Computed values

wolframite-type magnesium tungstate (space group P2/c, #13) | r²SCANh | electronic part of the relative permittivity (ε_el): 3.95 | lowest optical phonon frequency at Γ: 99 cm^-1 | ω_max(Γ) with LO–TO splitting: 942 cm^-1
Ruddlesden–Popper O₇Sr₃Ti₂ | PBE0 | electronic part of the relative permittivity (ε_el): 4.43 | lowest optical phonon frequency at Γ: 83 cm^-1 | ω_max(Γ) with LO–TO splitting: 752 cm^-1 [observed: electronic permittivity 4.7 (powder, infrared reflectivity fit)]
CsErS₂ (space group R3̄m, #166) | HSEsol | electronic part of the relative permittivity (ε_el): 4.65 | lowest optical phonon frequency at Γ: 58 cm^-1 | ω_max(Γ) with LO–TO splitting: 297 cm^-1
CuPt₂S₄ (space group P2/m, #10) | DFT-r2SCAN | electronic part of the relative permittivity (ε_el): 17.01 | minimum optical vibrational frequency: 74 cm^-1 | ω_max(Γ) with LO–TO splitting: 397 cm^-1 | maximum principal refractive index n_max: 4.84 | average transverse effective charge of platinum: 0.75 e